DFT results

At the HSE06+D3 level, lutetium manganite in P6_3cm, #185 shows a cell parameter a of 5.991 Å and a c-axis lattice parameter of 11.309 Å. In the lab, LuMnO3 (P63cm) shows a = 6.035, c = 11.36 Å (hexagonal, LuMnO3 type, prepared at 1400 °C, air-quenched).
According to LAK, bcc tantalum has a cell parameter a of 3.356 Å. When it is measured, a = 3.296 Å (bcc).
According to r2SCANh, chalcopyrite silver gallium sulfide in I-42d, #122 has a cell parameter a of 5.758 Å and a c-axis lattice parameter of 10.366 Å. In experiments on AgGaS2 (I-42d), a = 5.755, c = 10.28 Å (chalcopyrite, 298 K).
At the rVV10 level, Cr in Im-3m shows a cell parameter a of 2.870 Å. As measured, it has a = 2.88 Å.
According to rVV10, C15 ZrCo2 in Fd-3m, #227 has a cell parameter a of 6.937 Å. Experiment gives it a = 6.9 Å (C15).
At the rVV10 level, δ-molybdenum mononitride in P6_3mc, #186 shows a cell parameter a of 5.806 Å and a c-axis lattice parameter of 5.714 Å. When it is measured, a = 5.725, c = 5.608 Å (hexagonal, N superlattice).
According to RPBE, ThCr2Si2-type BaPd2As2 has a cell parameter a of 4.576 Å and a c-axis lattice parameter of 10.712 Å. In the lab, it shows a = 4.489, c = 10.322 Å (ThCr2Si2-type tetragonal, single crystal, 300 K, powder X-ray diffraction).
According to r2SCAN, YMnO3 in P63cm has a cell parameter a of 6.119 Å and a c-axis lattice parameter of 11.444 Å. As measured, it has a = 6.13, c = 11.4 Å (hexagonal, 298 K).
According to PBEsol, AgBiP2Se6 in R-3, #148 has a cell parameter a of 6.604 Å and a c-axis lattice parameter of 40.013 Å. Experimentally, it has a = 6.652, c = 39.615 Å (single crystal, 298 K, single-crystal X-ray diffraction).
At the LAK level, AlSb in F-43m shows a cell parameter a of 6.272 Å. In experiments on AlSb (F-43m), a = 6.135 Å (zinc blende).
According to revPBE, rock-salt gadolinium nitride has a cell parameter a of 5.013 Å. When it is measured, a = 4.99 Å (NaCl type).
At the B3LYP level, α-arsenic telluride (remark: it relaxed far from the starting structure) shows a cell parameter a of 27.806 Å, a lattice constant b of 4.069 Å, a c-axis lattice parameter of 11.126 Å and a crystallographic angle β of 94.44 degrees. When it is measured, a = 14.4 Å (300 K, on the paper's own axes).
According to vdW-DF3-opt2, uranium nitride in Fm-3m, #225 has a cell parameter a of 4.843 Å. Experimentally, it has a = 4.88 Å (face-centred cubic).
According to PBE0, B2 ScCu in Pm-3m, #221 has a cell parameter a of 3.263 Å. In experiments on ScCu (Pm-3m), a = 3.257 Å (experimental lattice constant quoted from earlier work).
At the revTPSS level, Zn2MoO4(TeO3) in P2_1, #4 shows a cell parameter a of 5.196 Å, a lattice constant b of 8.519 Å, a c-axis lattice parameter of 7.262 Å and a crystallographic angle β of 99.91 degrees.
At the PBE level, Rb3Ta2AsS11 in Cc, #9 shows a cell parameter a of 14.791 Å, a lattice constant b of 13.478 Å, a c-axis lattice parameter of 9.879 Å and a crystallographic angle β of 97.65 degrees.
According to PBE+D3, the lithium barium gallium selenide LiBa4Ga5Se12 in P-42_1c, #114 has a cell parameter a of 13.593 Å and a c-axis lattice parameter of 6.501 Å. As measured, it has a = 13.591, c = 6.515 Å (93 K, diffraction).
According to RPBE, Li2In2GeSe6 in Cc, #9 has a cell parameter a of 13.222 Å, a lattice constant b of 7.798 Å, a c-axis lattice parameter of 13.132 Å and a crystallographic angle β of 109.42 degrees. When it is measured, a = 12.723, b = 7.453, c = 12.67 Å (single crystal, 296 K, single-crystal diffraction, on the paper's own axes).
At the r2SCAN level, vanadium(III) oxychloride in Pmmn, #59 shows a cell parameter a of 3.304 Å, a lattice constant b of 3.758 Å and a c-axis lattice parameter of 8.189 Å. When it is measured, a = 3.3, b = 3.78, c = 7.91 Å (diffraction, on the paper's own axes).
According to r2SCAN0, alpha-bismuth triborate in C2, #5 has a cell parameter a of 7.045 Å, a lattice constant b of 5.063 Å, a c-axis lattice parameter of 6.505 Å and a crystallographic angle β of 105.40 degrees. In experiments on BiB3O6 (C2), a = 7.12, b = 4.995, c = 6.508 Å (four-circle X-ray diffraction, on the paper's own axes).
At the LAK level, the rubidium copper titanium sulfide Rb2Cu2TiS4 in P4_2/mcm, #132 shows a cell parameter a of 5.657 Å and a c-axis lattice parameter of 13.377 Å. Experimentally, it has a = 5.605, c = 13.154 Å (153 K, X-ray diffraction).
At the rVV10 level, normal spinel magnesium aluminate shows a cell parameter a of 8.184 Å. Experimentally, MgAl2O4 (Fd-3m) has a = 8.083 Å (face-centred cubic).
At the r2SCAN0 level, alpha-tin selenide in Pnma, #62 shows a cell parameter a of 11.700 Å, a lattice constant b of 4.094 Å and a c-axis lattice parameter of 4.728 Å. Measurements on SnSe (Pnma) find a = 11.5, b = 4.1, c = 4.4 Å (orthorhombic, Pnma setting, powder X-ray diffraction, on the paper's own axes).
According to r2SCAN+D4, B20 manganese monosilicide has a cell parameter a of 4.541 Å. Measurements on MnSi (P213) find a = 4.556 Å (diffraction).